With DFT-r2SCAN, we obtain for the chalcopyrite magnesium germanium arsenide (103) surface a surface energy per unit area of 0.75 J m-2. Calculations on In2AgAsTe2 (No. 9) with r2SCAN+rVV10 yield a volume of 31.6 Å^3/atom. With DFT-r2SCAN, we obtain for the Pt6B (20-1) surface (No. 15) (remark: perhaps lowered by a distortion) a surface energy per unit area of 1.67 J m-2. Calculations on Ag2CdZn3Ga2Se8 (P1) with DFT-r2SCAN yield a volume of 24.5 Å^3/atom. Calculations on RuPt7 (Fm-3m) with DFT-r2SCAN yield a mass density of 19.91 g cm⁻³, an energy above the lowest-energy combination of other phases of 33 meV/atom and a density of states at the Fermi level of 1.50 per eV per atom. With DFT-r2SCAN, we obtain for D023 hafnium trialuminide an rms electron velocity at the Fermi level of 7.30 10⁵ m/s. Calculations on tricalcium silicate (Ca3SiO5) (No. 186) with r2SCAN, quasi-harmonic to first order yield an α_V/3 at 300 K (r2SCAN) of 10.0 ×10⁻⁶ K⁻¹, a mean α_L (r²SCAN, 300–1000 K) of 11.5 ×10⁻⁶ K⁻¹, a thermodynamic Gruneisen parameter γ_th at T = 300 K from the r2SCAN meta-GGA of 1.32 and an α_V B_T (300 K, r²SCAN) of 2.98 MPa/K. Calculations on the SnTe3 (011) surface (No. 11) with r2SCAN+rVV10 yield an E_vac − E_F of 4.88 eV. Calculations on Sn2LiTe3 (No. 164) (spin-orbit: if heavy) with Ziman's formula (on r2SCAN's electron-phonon coupling, with PBEsol's spin-orbit correction) yield a d ln ρ_e-ph/dT at T = 300 K (r2SCAN, SOC-corrected where applicable) of 0.341 % per K. Calculations on Ru3Re (No. 194) with DFT-r2SCAN yield an incompressibility of 356 GPa. With Boltzmann equation in r2SCAN, we obtain for Ca2Si (Fm-3m) a κ_L anisotropy (max/min) at 300 K from the r²SCAN phonon BTE of 1.00, a lattice contribution to the thermal conductivity along the least conducting axis at 300 K, calculated by solving the BTE with the r²SCAN functional of 8.94 W/m-K, a mean fractional phonon linewidth ⟨Γ/ω⟩ at T = 300 K from r²SCAN of 2.1 % and an average κ_L at 300 K (BTE, r2SCAN) of 8.94 W/m-K. With DFT-HSE06, we obtain for spiroffite (Mn2Te3O8) a calculated E_g of 3.60 eV. With r2SCAN with independent particles and HSE06's gap, where absorption reaches 1 per μm, we obtain for AgGdTe2 (No. 113) (gap: HSE06, wavelength: 589, thickness: 500) (remark: 0.34 eV above the gap) an E(α = 1 μm⁻¹) of 1.89 eV. Calculations on TiSmGe (No. 139) with DFT-r2SCAN (remark: 4f levels left out) yield a calculated E_g of 0.00 eV. Calculations on barium tetragermanate (BaGe4O9) (No. 150) with DD-RSH-CAM with spin-orbit coupling yield a calculated smallest vertical gap relative to the band gap E_g, both from DD-RSH-CAM of 0.00 eV. Experiment gives Pb0.5Sn0.5Te (alloy, Fm-3m) a thermal conductivity of 0.77 W/(m K) (295 K, less the electrons' part). Calculations on SnPbTe2 (No. 166) with Boltzmann equation in r2SCAN+rVV10 yield a wave-like tunneling fraction of the lattice thermal conductivity at 300 K from the Boltzmann transport equation with r2SCAN of 21.19 %, a κ_L anisotropy (max/min) at 300 K from the r²SCAN phonon BTE of 1.03, a lattice contribution to the thermal conductivity along the least conducting axis at 300 K, calculated by solving the BTE with the r²SCAN functional of 1.10 W/m-K, a mean phonon Γ/ω (r2SCAN+vdW, 300 K) of 6.6 % and an average κ_L at 300 K (BTE, r2SCAN) of 1.12 W/m-K. Calculations on monoclinic trirutile Ta2CrO6 with r2SCAN+U yield a maximum on-site magnetic moment of 3.07 μB, a net magnetization of 0.00 T and a ferromagnetic stabilization energy relative to the lowest competing magnetic order of -3 meV per magnetic atom. Calculations on TiY2O5 (No. 62) with DFT-r2SCAN yield a mass density of 5.74 g cm⁻³, an energy above the lowest-energy combination of other phases of 100 meV/atom and a cohesive energy E_c of 7.03 eV per atom. With DFT-r2SCAN, we obtain for PbSiO4 (No. 82) an E_form of -1.77 eV per atom. Calculations on the (0001) surface of SrRu2O6 (P-31m) with DFT-r2SCAN yield a surface energy per unit area of 0.87 J m-2. Calculations on Al5As3Se3 (Cm) (carriers: both) with a model fitted to full electron-phonon transport (PBEsol, on bands fitted to HSE06's) (remark: not converged) yield a peak directionally averaged thermoelectric power factor for electrons, predicted by a model fit to full matrix elements of 9.0 μW/(cm K²). With r2SCAN+rVV10, we obtain for Li4F3 (No. 166) a shear modulus μ of 25 GPa and a Young's modulus E of 65 GPa. Calculations on BaNaSbSe3 (No. 14) with DFT-HSE06 yield an E_form of -1.24 eV per atom. Calculations on Ti6Si2B (No. 189) with G0W0@r2SCAN yield an excited-electron lifetime at 2 eV from one-shot GW of 5.2 fs, a G0W0 electron inelastic scattering length at 2 eV of 0.9 nm, a G0W0 electron inelastic scattering length at 5 eV of 0.3 nm, a τ_h at 2 eV (G₀W₀) of 4.2 fs and a hole IMFP at 2 eV (G0W0) of 0.7 nm.